Computed values

According to r2SCAN meta-GGA, Zr₂Sc₂N₃ (space group C2/m, No. 12) has a volume of 13.5 Å³ per atom. According to r2SCAN+rVV10, the (011) facet of ZrMg₃Ca₆Li₂S₁₂ (space group C2, No. 5) has a surface energy of 0.69 J/m². At the r2SCAN meta-GGA level, RhNiYbAs₂ (space group P4/nmm, No. 129) shows a calculated band gap of 0.00 eV. At the r2SCAN meta-GGA level, the (01-11) surface of AgAu2Al6 (space group P-3m1) shows a work function of 4.23 eV. At the r2SCAN meta-GGA level, Hf2GaC (space group P63/mmc) shows a shear modulus of 110 GPa and a Young's modulus of 265 GPa. At the r2SCAN+rVV10 level, LuCsO₂ (space group P6₃/mmc, No. 194) shows a net moment of 0.00 μB per atom. At the r2SCAN meta-GGA level, SrLaSiO3N (space group Pnma) shows a volume of 14.0 Å³ per atom. According to r2SCAN meta-GGA, Sr4Bi2O9 (space group P21/c) has a shear modulus of 51 GPa and a Young's modulus of 131 GPa. According to HSE06 hybrid DFT, Zn₇SnS₈H₈Cl₈ (space group P1, No. 1) has a calculated least direct gap of 4.24 eV and a calculated band gap with spin-orbit coupling of 4.18 eV. According to r2SCAN meta-GGA, Hf₂SbAs (space group P6₃/mmc, No. 194) has a bulk modulus of 121 GPa. According to HSE06 hybrid DFT, Zn₃NiMgLi (space group C2, No. 5) has a density of 5.25 g/cm³ and an energy above competing phases of 19 meV/atom. According to r2SCAN+rVV10, against HSE06's band edges, P on S's site in Hf3Zr3Mo4N6S8Br4F2 (space group P3) has a defect's acceptor level, above the valence-band top of 0.32 eV, a defect's deepest level, from the nearer band edge of 0.32 eV, a peak energy of the acceptor's emission of 1.67 eV and a defect's classical barrier to capture of 4.03 eV. At the r2SCAN+rVV10 level, Re₃Mo₃TlTe₆Se₂ (space group R3, No. 146) shows an energy of formation of -0.33 eV per atom. According to r2SCAN+rVV10, the (201̄) facet of Pd₉Hf₃K₂As₃P₄ (space group P2₁/m, No. 11) has a surface energy of 0.92 J/m². According to RPBE, the (103) surface of LaNi2P2 (space group I4/mmm) has an adsorption energy of H by RPBE of 0.14 eV, an adsorption energy of S by RPBE of -1.11 eV and an adsorption energy of H less that of S by RPBE of 1.25 eV. At the r2SCAN meta-GGA level, Pd₃Fe₅ (space group C2/m, No. 12) shows a volume of 13.3 Å³ per atom. According to HSEsol, S3O8 (space group P1) has a calculated least direct gap of 4.69 eV, a density of 1.93 g/cm³ and an energy above competing phases of 33 meV/atom. At the r2SCAN meta-GGA level, La₃SbN (space group Cmcm, No. 63) shows a volume of 27.2 Å³ per atom. According to HSE06 hybrid DFT, CuPt-ordered GaInAs₂ (space group R3m, No. 160) has a calculated least direct gap of 0.43 eV and a calculated band gap with spin-orbit coupling of 0.31 eV. As measured, Ga0.5In0.5As (alloy, F-43m) has a band gap of 0.72 eV (polycrystal, 300 K, direct, n = 5e16 to 2.5e18 cm-3, photoconductivity). At the r2SCAN meta-GGA level, the (100) facet of Zr₉S₂ (space group I4₁/amd, No. 141) shows a surface energy of 1.66 J/m². At the HSEsol level, bismuth tungstate (space group Pca2₁, No. 29) shows a volume of 13.5 Å³ per atom. In experiments on it, the volume is 13.55 Å³/atom (diffraction). At the r2SCAN+rVV10 level, VAs (space group P63/mmc) shows a bulk modulus of 110 GPa. According to r2SCAN meta-GGA, the (0001) facet of Sn₃NiCo (space group P3m1, No. 156) (remark: on the first side of (0001), S next to Sn, H to Co) has a barrier to splitting adsorbed H2S in r2SCAN of 0.55 eV, a barrier to splitting gaseous H2S in r2SCAN of 0.46 eV, an energy of H2S's fragments side by side in r2SCAN of -0.51 eV and a transition-state energy for splitting H2S in r2SCAN of 0.46 eV. According to r2SCAN meta-GGA, Ni₄Cu₃NdO₁₂ (space group Immm, No. 71) (remark: 4f moments left out) has a net moment of 0.10 μB per atom. According to r2SCAN meta-GGA, Ti₆Sc₃N₈ (space group P3̄1m, No. 162) has a calculated band gap of 0.00 eV. According to HSE06 hybrid DFT, Ca₈As₂S₅ (space group Cmc2₁, No. 36) has a calculated band gap of 1.52 eV. According to r2SCAN meta-GGA, CoNiSi4 (space group P4/mmm) has a calculated band gap of 0.00 eV. According to r2SCAN meta-GGA, NiCoWVB₂ (space group Pmn2₁, No. 31) has a bulk modulus of 317 GPa. According to r2SCAN+rVV10, the (110) facet of BeMgCu₄Si₂Te₈ (space group P4̄, No. 81) (remark: may be polar) has a surface energy of 0.55 J/m². According to r2SCAN meta-GGA, the (100) facet of RuPdO₄ (space group Cmmm, No. 65) has a work function of 6.46 eV. According to r2SCAN meta-GGA, a neutral Al vacancy in YAl3C3 (space group R3m) (Al-rich) has a defect formation energy of 5.14 eV. According to r2SCAN meta-GGA, PbHf₃B (space group Pm3̄m, No. 221) has a volume of 19.5 Å³ per atom.